Simulation summary

HSE06 run on In2ZnSe4 (space group I41/amd, no. 141), Ga replacing Zn, substitution level 1/4 (remark: doubtful: it includes the strain energy of another functional's geometry) finished: substitutional energy = 0.98 eV
TM run on BiTe2 (space group C2/m, no. 12) finished: calculated minimum direct band gap = 0.446 eV
HSE06 run on ordered Ta0.5Nb0.5W0.5Mo0.5, (110)-cut slab, thickness: approx. 9 Å finished: density of electronic states g(E) within roughly 0.2 eV on either side of the Fermi level = 0.691 states/eV per atom
HISS run on Cu3CoSc4(110) surface (space group P4/mmm, no. 123), slab thickness = 6.7 Å (remark: doubtful: it includes the strain energy of another functional's geometry) finished: E_surf = 1.55 J m-2
SevenNet-l3i5 (machine-learned potential) run on Mg4STe3 (space group Pmn21), As substituting for S, 1 in 4 finished: substitutional energy = 2.06 eV
r2SCAN+rVV10 run on MnCoCdSi (space group P4mm) finished: net magnetization = 0.69 μ_B/atom
r2SCAN run on NiPt2Fe(100) surface (space group I-4m2, no. 119), slab thickness = 7.4 Å finished: net magnetization = 1.25 μ_B/atom
HSE06 run on Pd4HfCa3 (space group P4/mmm, no. 123), Ti replacing Hf, substitution level 1/4 finished: density of electronic states g(E) within roughly 0.4 eV on either side of the Fermi level = 0.415 states/eV per atom
r2SCAN+SOC run on BiY6Se5 (space group C2/m, no. 12) finished: density of electronic states g(E) within roughly 0.4 eV on either side of the Fermi level = 0.437 states/eV per atom
r2SCAN run on ordered In0.25Ga0.75P0.75Sb0.25(11-20) surface (space group P3m1, no. 156), slab thickness = 8.1 Å finished: IP = 5.24 eV
LDA run on CoPS(010) surface (space group Pmn21, no. 31), slab thickness = 17.5 Å (remark: doubtful: it includes the strain energy of another functional's geometry) finished: E_surf = 1.96 J m-2
SOGGA run on orthorhombic antiperovskite Ba3GeO(100) surface, slab thickness = 11.3 Å (remark: doubtful: the gap is so narrow that the bands may be crossed or inverted) finished: calculated bandgap energy = 0.07 eV; vs measured: bulk Ba3GeO (orthorhombic inverse perovskite, Pnma): band gap = 0.58 eV (ceramic, 300 K, diffuse reflectance)
r2SCAN run on GaPd2Sr2 (space group C2/c, no. 15) finished: length of lattice vector a = 10.17 Å, unit cell dimension b = 5.992 Å, c-axis lattice parameter = 8.062 Å, calculated density = 6.339 g/cm³, nearest-neighbor distance averaged over all atoms = 2.806 Å, lattice angle β of the conventional cell = 102.5 °
HSE06 run on TaSnSe2 (space group P-6m2), (11-20) surface, 10.2 Å film finished: E_vac − E_F = 4.18 eV
PBEsol run on Co2RhSc3Ge3(010) surface (space group Amm2, no. 38), slab thickness = 5.5 Å finished: net magnetization = 0.16 μ_B/atom
HSE06 run on ZnCaSi2O6 clinopyroxene finished: calculated widest DOS gap near the Fermi level E_F = 6.150 eV, calculated energy separation between the highest filled and lowest empty states = 6.150 eV
SevenNet-l3i5 (machine-learned potential) run on Al3Pd2Co (space group P4/mmm, no. 123), Fe replacing Co, substitution level 1/4 finished: substitutional energy = 0.29 eV
PBEsol run on Zr6FeSb2 (space group P31m), Sc substituting for Zr (14-fold site), 1 in 18 finished: substitutional energy = 0.09 eV
LDA run on Ni2CoMo(100) surface (space group I4/mmm, no. 139), slab thickness = 3.5 Å finished: density of electronic states g(E) within roughly 0.2 eV on either side of the Fermi level = 1.508 states/eV per atom
rev-vdW-DF2 run on GeBrAt (space group P3m1, no. 156), Se replacing At, substitution level 1/9 finished: substitutional energy = 1.00 eV
vdW-DF3-opt2 run on BaCaGa (space group P4/nmm), (101) surface, 8.6 Å film finished: density of electronic states g(E) within roughly 0.2 eV on either side of the Fermi level = 1.598 states/eV per atom
r2SCAN run on KBaSb (space group F-43m), (110) surface, 8.6 Å film finished: E_surf = 0.38 J m-2
PBEsol run on BiInMg2(100) surface (space group Pmmn, no. 59), slab thickness = 8.0 Å (remark: doubtful) finished: density of electronic states g(E) within roughly 0.2 eV on either side of the Fermi level = 0.405 states/eV per atom
PBEsol run on NiPt2(001) surface (space group I4/mmm, no. 139), slab thickness = 22.0 Å finished: density of electronic states g(E) within roughly 0.2 eV on either side of the Fermi level = 1.474 states/eV per atom, degree of spin polarisation around E_F = -36.99 %, largest local spin magnetic moment μ_spin = 0.841 μ_B, orbital magnetic moment of the most magnetic element = 0.024 μ_B